formula & space group & theory & remark & result & experiment \\
\hline
monoclinic Ba$_{2}$Y$_{2}$(CN$_{2}$)$_{5}$ & C2/m, monoclinic & HSE & - & calculated smallest direct gap 3.37 eV & - \\
monoclinic In$_{4}$Nb$_{7}$Mo$_{5}$O$_{24}$ & Cm, monoclinic & r²SCAN & - & calculated smallest direct gap 0.89 eV & - \\
monoclinic gallium telluride & - & r2SCAN+rVV10 & - & calculated smallest direct gap 1.33 eV & band gap 1.65 eV (room-temperature photoluminescence peak) \\
rhombohedral MgGe$_{4}$Se$_{5}$ & R$\bar{3}$m, rhombohedral & HSE & - & calculated smallest direct gap 0.55 eV; calculated E$_{g}$^SOC 0.52 eV & - \\
LaTaO4 & P21 & HSEsol & - & calculated smallest direct gap 4.95 eV; volumetric mass density 7.95 g cm⁻³; E$_{hull}$ (compound itself excluded from the hull) -52 meV atom⁻¹ & - \\
tetragonal Ag$_{2}$MgSnSe$_{4}$ & I$\bar{4}$2m, tetragonal & HSE & - & calculated smallest direct gap 1.02 eV & - \\
trigonal ordered Cd$_{0.5}$Zn$_{0.5}$Se$_{0.5}$S$_{0.5}$ & P3m1, trigonal & HSE & - & calculated smallest direct gap 2.24 eV; calculated E$_{g}$^SOC 2.14 eV & Cd0.5Zn0.5Se0.5S0.5 (wurtzite, P63mc): band gap 2.45 eV (film, 300 K, optical transmission), band gap 2.43 eV (film, 300 K, optical transmission) \\
monoclinic Al$_{4}$Ge$_{3}$O$_{12}$ & C2/m, monoclinic & HSE & - & calculated smallest direct gap 4.89 eV; calculated E$_{g}$^SOC 4.89 eV; volumetric mass density 4.70 g cm⁻³; E$_{hull}$ (compound itself excluded from the hull) 22 meV atom⁻¹ & - \\
monoclinic Li$_{3}$Ga$_{5}$N$_{6}$ & Cm, monoclinic & HSEsol & - & calculated smallest direct gap 2.90 eV; calculated E$_{g}$^SOC 2.90 eV; volumetric mass density 5.26 g cm⁻³; E$_{hull}$ (compound itself excluded from the hull) 68 meV atom⁻¹ & - \\
trigonal ordered Ba$_{0.5}$Ca$_{0.5}$Mg$_{2}$N$_{2}$ & P$\bar{3}$m1, trigonal & HSE & - & calculated smallest direct gap 2.15 eV & - \\
orthorhombic NdHoSiO$_{4}$Te & Pbcm, orthorhombic & HSE & 4f levels left out & calculated smallest direct gap 2.77 eV; calculated E$_{g}$^SOC 2.70 eV & - \\
triclinic In$_{14}$NbTe$_{14}$ & P$\bar{1}$, triclinic & HSE & - & calculated smallest direct gap 0.65 eV & - \\
RbAgGaAlS4 & C2/c & r2SCANh & - & calculated smallest direct gap 2.95 eV; volumetric mass density 3.60 g cm⁻³ & - \\
orthorhombic CaGa$_{2}$Te$_{4}$ & Cccm, orthorhombic & HSE & - & calculated smallest direct gap 1.18 eV & - \\
orthorhombic Rb$_{3}$Mg$_{2}$ZnAs$_{3}$ & Pmmn, orthorhombic & HSE06+D3 & - & calculated smallest direct gap 1.90 eV; calculated E$_{g}$^SOC 1.70 eV; volumetric mass density 4.27 g cm⁻³; E$_{hull}$ (compound itself excluded from the hull) -6 meV atom⁻¹ & - \\
trigonal NaAgGeF$_{6}$ & P$\bar{3}$1c, trigonal & HSE & - & calculated smallest direct gap 4.80 eV; calculated E$_{g}$^SOC 4.70 eV; volumetric mass density 3.96 g cm⁻³; E$_{hull}$ (compound itself excluded from the hull) 14 meV atom⁻¹ & - \\